Computed values

With DFT (LDA), we obtain for BaMgGa₄ intermetallic in #191 a density of electronic states g(E) within roughly 0.2 eV on either side of the Fermi level of 0.488 states/eV per atom.
With SCAN0, we obtain for Ag2ZnSiTe4 in I-4 a computed smallest direct gap of 2.399 eV.
With Stillinger-Weber (force field), we obtain for Cd₅HgS₄Se₂ in #156 (remark: without LO-TO splitting) a highest phonon wavenumber at q = 0 (without LO–TO splitting) of 374 cm⁻¹.
With DFT-r2SCAN, we obtain for VPt₃ intermetallic in #194 (FM spin arrangement) a computed energy gap of 0.0 eV.
With EV93, we obtain for C18H8B2N4O4 in P-1 (at 3 GPa) (remark: doubtful) an orientationally averaged effective hole mass (harmonic average) of 0.934 mₑ.
With DFT-HSE06, we obtain for Mg₂RhAl₃ intermetallic in #166 (at 5 gigapascals) a cell volume per atom of 16 Å^3/atom.
With DFT-HSE06, we obtain for MoCo₃ intermetallic in #187 (remark: doubtful: it relaxed to a cell whose proportions differ from the given one's by over 8%) a formation enthalpy of 0.2 eV per atom. Experimentally, MoCo3 (P63/mmc) has a formation enthalpy of -21.2 kJ/mol (298 K, solid-electrolyte emf data).
Calculations on GaLuO3 in P2/m with AM05 (remark: doubtful) yield an orientationally averaged effective hole mass (harmonic average) of 2.337 mₑ.
With MACE-MPA-0 (machine-learned potential), we obtain for ordered MgFe₅As₁.₅P₀.₅ in #5 (remark: doubtful: it relaxed to a cell whose proportions differ from the given one's by over 8%) a polycrystalline shear modulus in the Voigt-Reuss-Hill approximation of 39.71 GPa, a VRH Young's modulus of 105.2 GPa, a Hill-averaged Poisson ratio of 0.325, a longitudinal wave velocity of the polycrystalline aggregate of 4.761 km/s, a speed of sound (shear waves, polycrystal) of 2.424 km/s and a Debye temperature Θ_D from the average sound velocity of 341.8 K.
Calculations on RhAgIr₆ intermetallic in #123 with optB88-vdW yield a density of electronic states g(E) within roughly 0.2 eV on either side of the Fermi level of 1.355 states/eV per atom.
Calculations on In3GaAl2N6 in Pm (Pm order with 38% unlike pairs) with DFT-HSE06 (remark: doubtful: it includes the strain energy of another functional's geometry) yield a total energy minus that of the Pm configuration in which 50% of pairs are unlike of 0.007 meV atom⁻¹.
With r2SCAN-L, we obtain for IrAl₂ intermetallic in #225 (+1% [111] uniaxial strain) a cell volume per atom of 17 Å^3/atom.
With r2SCAN+rVV10, we obtain for FeGeO2 in P4/nmm (remark: not the ground state) a mass per unit volume of 4.817 g/cm^3, a mean nearest-neighbour distance of 2.003 angstrom, a cell parameter a of 3.764 angstrom, a c lattice constant of 7.811 angstrom and a ⟨d⟩ from the Fe site to its 4 NNs of 1.966 angstrom.
Calculations on MnO₈Rh₂Te in #10 with DFT-HSE06 yield a net spin moment of 0.2 Bohr magnetons per atom.
Calculations on Mn6S4SeTe in Cm (+0.5% uniaxial strain along [001]) with DFT-HSE06 (remark: not the ground state) yield a cell volume per atom of 25 Å^3/atom.
With SevenNet-l3i5 (machine-learned potential), we obtain for lead mercury zinc selenide (Pb₂HgZn₂Se₅) in #160 (remark: without LO-TO splitting) a highest phonon wavenumber at q = 0 (without LO–TO splitting) of 185 cm⁻¹.